Task: estimate the r²SCAN result for Ca$_{3}$Ni$_{2}$Zn$_{2}$As$_{4}$ in P$\bar{3}$m1, trigonal.
Answer: V/N 19.9 Å³/atom

Q: What does r²SCAN+rVV10 give for C$_{8}$H$_{6}$F$_{3}$N$_{5}$O$_{2}$ in P$\bar{1}$, triclinic?
A: The V/N is 10.1 Å³/atom.
Measurements on it find a volume of 11.22 Å³/atom (298 K, diffraction).

Q: What does r²SCAN+U give for CaCuGe2O6 in C2/c?
A: The V/N is 11.9 Å³/atom.
Experiment gives CaCuGe2O6 (P21/c) a volume of 11.76 Å³/atom (298 K, diffraction).

Q: What does r²SCAN give for EuSn$_{3}$ in Pm$\bar{3}$m, cubic?
A: The V/N is 26.9 Å³/atom.

Task: estimate the r²SCAN+rVV10 result for C$_{20}$H$_{12}$FeN$_{8}$Pt in P$\bar{1}$, triclinic.
Answer: V/N 10.8 Å³/atom
Experiment gives it a volume of 11.27 Å³/atom (200 K, diffraction).

Task: estimate the r²SCAN+U result for Na$_{2}$Ni(CO$_{3}$)$_{2}$ in R$\bar{3}$, rhombohedral.
Answer: V/N 10.2 Å³/atom

Task: estimate the r²SCAN result for Sc$_{6}$InSn in P4/mmm, tetragonal.
Answer: V/N 23.1 Å³/atom

Q: What does r²SCAN+U give for K$_{2}$Fe(AsO$_{4}$)$_{2}$ in P$\bar{3}$, trigonal?
A: The V/N is 15.6 Å³/atom.